DFT results

## PdNi2Sb4 in C2/m
PBEsol results
theoretical band gap: 0.00 eV

## MoTi(010) in Cmmm, 13.8 Å film
LDA results
theoretical band gap: 0.00 eV

## SiGe in P3m1, (11-20) surface, 4.0 Å film, hydrogen-capped
HSE06@PBE results
theoretical band gap: 2.75 eV
lab value: Si0.5Ge0.5 (alloy, amorphous): optical gap = 1.43 eV (film, hydrogenated a-Si,Ge:H, about 50 at.% Ge, magnetron sputtered, Tauc plot)

## tin (Sn) in Imma, (100) surface, 5.8 Å film
PBE results
theoretical band gap: 0.00 eV
lab value: bulk Sn (α): band gap = 0.0 eV (300 K, direct)

## GaNaSi2O6 clinopyroxene
PBE results
theoretical band gap: 4.20 eV

## InAl2GaO6 in Pm
HSE06@PBE results
theoretical band gap: 4.22 eV

## α-germanium telluride in R3m
r2SCAN results
theoretical band gap: 0.40 eV
lab value: optical gap = 0.5 eV

## wurtzite ZnO in P63mc, (10-10) surface, 5.7 Å film
HSE06@PBE results
theoretical band gap: 2.96 eV
lab value: bulk ZnO (P63mc): band gap = 3.2 eV (bulk)

## Ga3AlO6 in R3
LDA results
theoretical band gap: 3.32 eV
lab value: Al0.5Ga1.5O3 (alloy, monoclinic beta, C2/m): band gap = 5.15 eV (film, XPS energy loss onset)

## Pt4GeSi3 in Pm
optB88-vdW results
theoretical band gap: 0.00 eV

## MnCrAl2O4Cl4 in Fmm2
r2SCAN+rVV10 results
theoretical band gap: 0.51 eV

## RbBSe3(010) in P2_1/c, 6.1 Å film
PBE results
theoretical band gap: 1.88 eV

## MgHgTe2(11-20) in R3m, 6.9 Å film
r2SCAN results
theoretical band gap: 1.61 eV

## Cu4Al3 in C2/m, (100) surface, 12.7 Å film
PW91 results
theoretical band gap: 0.00 eV
lab value: bulk Cu4Al3 (monoclinic): band gap = 0 eV (metallic, no gap)

## argutite (germanium dioxide)
r2SCAN results
theoretical band gap: 2.20 eV
lab value: band gap = 4.68 eV (rutile, 10 K, optical absorption)

## B-tantalum pentoxide in C2/c
PBEsol results
theoretical band gap: 3.17 eV
lab value: Ta2O5 (phase not stated): band gap = 4.0 eV (approximate)

## CuSi2P3 in P3m1
LDA results
theoretical band gap: 0.00 eV

## B2 cesium bromide
B3PW91 results
theoretical band gap: 5.87 eV
lab value: band gap = 7.3 eV

## AsSbSTe2 in R3m
PBE0@PBE results
theoretical band gap: 0.85 eV

## AlGa4As5 in Imm2
PBEsol results
theoretical band gap: 0.66 eV
lab value: Al0.2Ga0.8As (alloy, F-43m): band gap = 1.7 eV (film, host layers of quantum well solar cell)

## rock-salt lead selenide(110), 8.8 Å film
HSE06 results
theoretical band gap: 1.77 eV
lab value: bulk PbSe (Fm-3m): band gap = 0.27 eV (powder, diffuse reflectance)

## SnGeTe2(010) in Cm, 8.6 Å film
PBEsol results
theoretical band gap: 0.45 eV

## MgZnTe2 in P3m1
HSE06@PBE results
theoretical band gap: 2.14 eV

## In2AlPSb2 in Cm
LDA results
theoretical band gap: 0.19 eV

## tetragonal barium titanate
RPBE results
theoretical band gap: 1.75 eV
lab value: band gap = 3.3 eV (perovskite, approximate)

## hcp Cu in P63/mmc, (0001) surface, 8.3 Å film
r2SCAN results
theoretical band gap: 0.00 eV
lab value: bulk Cu (phase not stated): band gap = 0 eV (a metal, no gap)

## Pt3HfSe8 in P2/m, freestanding sheet, 1 layer
PBE results
theoretical band gap: 0.61 eV

## boron nitride (BN) in P-6m2, freestanding sheet, 3 layers
HSE06 results
theoretical band gap: 5.75 eV
lab value: BN (P-6m2): optical gap = 6.1 eV (film, 1 layer, 10 K, deep-UV reflectance and photoluminescence)

## PdZn2Cu3 in P-3m1
WC results
theoretical band gap: 0.00 eV

## Ga2InSc3N6 in Cm
HSE06 results
theoretical band gap: 2.45 eV

## TiZrSrBaO6 in F-43m
HSE06 results
theoretical band gap: 3.88 eV

## GeSiO4(110) in C222_1, 10.0 Å film
LDA results
theoretical band gap: 3.68 eV